DFT results

hybrid DFT (HSE06) predicts that Ni2Cl5F3 (space group Cm) (remark: not the ground state; doubtful) has a computed energy gap of 2.73 eV.

HISS gives Fr2AgScBr2Cl4 (space group I4/mmm) a computed energy gap of 5.09 eV.

hybrid DFT (HSE06) gives YAg2Al3 (space group P6/mmm) a computed energy gap of 0.00 eV.

As measured, ZnSe (F-43m) has a band gap of 2.7 eV (p-type). hybrid DFT (HSE06) gives sphalerite zinc selenide (pressurized to 1 GPa) a computed energy gap of 2.44 eV.

hybrid DFT (HSE06) gives W2CuAl5 (space group P4/mmm) a computed energy gap of 0.00 eV.

hybrid DFT (HSE06) predicts that RbNa2P (space group Pmmn) has a computed energy gap of 0.78 eV.

DD-r²SCANH+SOC predicts that Li2TiO3 (space group Cmmm) has a computed energy gap of 4.44 eV.

Experimentally, unstrained MoP (P-6m2) has a band gap of 0 eV (a metal, no gap). mTASK predicts that molybdenum phosphide (MoP) (space group P-6m2) (+3% equibiaxial strain in (11-20)) has a computed energy gap of 0.00 eV.

hybrid DFT (HSE06) predicts that Y2SbSe (space group C2/m) has a computed energy gap of 0.00 eV.

HSE06+D3(BJ) predicts that HfPt4Se9Te (space group P3m1) has a computed energy gap of 0.00 eV.

rev-vdW-DF2 predicts that RuMo2Al (space group Ama2) has a computed energy gap of 0.00 eV.

Experimentally, TiAl (phase not stated) has a band gap of 0 eV (metallic, no gap). HSE12s gives TiAl (space group Pnma) a computed energy gap of 0.00 eV.

GW (G₀W₀@r²SCAN) predicts that BaMg2O3 (space group Immm) (pressurized to 4 GPa) has a computed energy gap of 5.11 eV.

In experiments on NbC (Fm-3m), the band gap is 0 eV (a metal, no gap). DFT (PBEsol) predicts that NbC (space group P-6m2) has a computed energy gap of 0.00 eV.

DFT (LDA) gives TaRh2Ru (space group P4/mmm) a computed energy gap of 0.00 eV.

PBEsol+DMFT predicts that Cr2Pt3 (space group I4/mmm) has a computed energy gap of 0.00 eV.